DFT results

GaSbP6 (R3m) by PBEsol → volume 18.7 Å3/atom
intermetallic Au₃In₂Ag (C2/m), at p = 4 GPa by PBEsol → volume 18.1 Å3/atom
delafossite CuAlO2 (R-3m) by PBEsol (remark: doubtful) → direction-averaged hole mass m_h (harmonic mean) 1.998 m0 [observed: hole mass = 0.6 m_e (delafossite 3R, single crystal, in the basal plane, 300 K, ARPES)]
Pd4GeV (P-6m2) by MACE-MPA-0 (machine-learned potential) → elastic stiffness coefficient c44 20.48 GPa